La6Ge2PSe3 in C2/m
functional: r2SCAN+rVV10
density of states at the Fermi energy: 0.22 per eV per atom

Bi2SnRh7Te2 in C2/m, monoclinic
functional: r2SCAN
dNN(Rh–Te): 2.59 Å
dNN(Rh–Bi): 2.69 Å
distance between nearest rhodium atoms: 2.74 Å
dNN(Rh–Sn): 2.74 Å

VMnMgF6 in P42nm, tetragonal
functional: r2SCAN+U
Js: 0.21 T

YMg14Nb in Amm2
functional: r2SCAN
dNN(Mg–Nb): 3.05 Å
distance between nearest magnesium atoms: 3.08 Å
dNN(Y–Nb): 3.15 Å

Li5Ca9B7O21F2 in P1, triclinic
functional: r2SCAN
calculated smallest direct band-gap energy Eg,dir: 4.90 eV

Sn5Pd6La3 in Pmmn, orthorhombic
functional: r2SCAN
E_f: -0.85 eV/atom

MnAcRbSe3 in P21/m, monoclinic
functional: r2SCAN+rVV10
mean energy of the filled actinium 5f states measured from the valence band edge: -1.97 eV
Se 4p orbital occupancy per atom: 4.8
mean energy of the filled selenium 4p states measured from the valence band edge: -1.61 eV

Pt3SrBa7 in Cm, monoclinic
functional: r2SCAN+rVV10
Ba 5p orbital occupancy per atom: 6.0
barium 5p band centre (filled states only, Fermi level at zero): -14.34 eV
Pt 5d orbital occupancy per atom: 9.5
platinum 5d band centre (filled states only, Fermi level at zero): -3.10 eV

ZnPd6Sb in P4/mmm, tetragonal
functional: r2SCAN
real part of the dielectric function at 633 nm: -10
imaginary part of the relative permittivity at 633 nm: 32

RuNiCoW in Pmmm, orthorhombic
functional: r2SCAN
mean Bader effective charge QB of W: 0.79 e
mean Bader effective charge QB of Co: -0.03 e
mean Bader effective charge QB of Ni: -0.28 e
mean Bader effective charge QB of Ru: -0.49 e

Pt2LaSr in Amm2, orthorhombic
functional: r2SCAN
atomic volume: 25.7 Å^3/atom

Os2YK3O9 in P-3m1, trigonal
functional: r2SCAN
largest spin magnetic moment in an atom-centered sphere: 0.26 μB

PdS2O6F2 in P-3, trigonal
functional: r2SCAN+rVV10
total magnetic moment per atom: 0.18 Bohr magnetons per atom

TiTaSe in P4/nmm
functional: r2SCAN+rVV10
Vzz(Ti): 0.39 ×10²¹ V/m²
EFG asymmetry parameter η at the Ti site: 0.00
modulus of the titanium nuclear quadrupole coupling e²Qq/h: 2.32 MHz
highest nuclear quadrupole resonance frequency of titanium: 0.498 MHz
Vzz(Ta): 15.4 ×10²¹ V/m²
EFG asymmetry parameter η at the Ta site: 0.00

PuOTe in P4/nmm
functional: r2SCAN
E_f: -2.42 eV/atom

K2SeS2O6 in P21/c, monoclinic
functional: r2SCAN
atomic volume: 18.6 Å^3/atom
experiment: volume = 18.40 Å³/atom (diffraction)